C4H4CdN10 (Pbcn): calculated and measured properties

### Volume
| source | value | notes |
|---|---|---|
| r2SCAN+rVV10 | 10.34 Å³/atom | calculated |
| experiment | 10.70 Å³/atom | 296 K, diffraction |